mTASK run on orthorhombic SrMgSnSe4 in Fdd2, #43, after r2SCAN+rVV10 structural relaxation finished: calculated band gap Eg = 3.2 eV [experiment: SrMgSnSe4 (orthorhombic): band gap 1.8 eV]
r²SCAN+rVV10, corrected for spin-orbit coupling run on MgAgAs-type ErPdSb (remark: 4f levels left out) finished: calculated band gap Eg = 0.2 eV [experiment: band gap 0.28 eV (polycrystal, Arrhenius slope of high-temperature resistivity)]
HSEsol run on orthorhombic BiTaO4 finished: calculated band gap Eg = 4.5 eV [experiment: BiTaO4 (phase not stated): band gap 2.7 eV]
HSEsol run on wurtz-stannite Li2CdGeS4 finished: calculated band gap Eg = 3.5 eV [experiment: optical gap 3.1 eV (diffuse-reflectance spectroscopy)]
G0W0 from r²SCAN run on wurtzite AgI, after r2SCAN+rVV10 structural relaxation finished: calculated band gap Eg = 3.0 eV [experiment: band gap 2.8 eV]
B3LYP run on willemite-type Zn2GeO4 finished: calculated band gap Eg = 4.2 eV [experiment: band gap 4.9 eV (300 K)]
LC-ωPBE run on orthorhombic CsPbBr3 in Pnma, #62, after r2SCAN+rVV10 structural relaxation finished: calculated band gap Eg = 6.9 eV
PBE0 run on spinel CdCr2Se4 in Fd-3m, #227, r²SCAN-relaxed geometry finished: calculated band gap Eg = 1.9 eV [experiment: band gap 1.16 eV (20 K)]
PBE0 run on hexagonal K2ReH9 in P-62m, #189, r²SCAN-relaxed geometry finished: calculated band gap Eg = 7.2 eV
HISS run on pyrite-type PtSb2, r²SCAN-relaxed geometry finished: calculated band gap Eg = 0.1 eV [experiment: band gap 0.11 eV (single crystal, thermal gap, from intrinsic region 120-300 K, resistivity vs temperature)]
revTPSS run on monoclinic ordered Ba0.6Sr0.4TiO3 in C2/m, #12 finished: calculated band gap Eg = 1.9 eV [experiment: Ba0.6Sr0.4TiO3 (alloy, Pm-3m): optical gap 3.1 eV (ceramic, UV-vis absorption)]
G0W0 from r²SCAN run on triclinic TlSbS2, after r2SCAN+rVV10 structural relaxation finished: calculated band gap Eg = 2.1 eV [experiment: band gap 1.42 eV (thermal gap, conductivity vs temperature)]